Computed values

Q: What does PBEsol give for L10 VRh?
A: The cell volume per atom is 13.2 Å³/atom.
When VRh (P4/mmm) is measured, the volume is 13.58 Å³/atom (diffraction).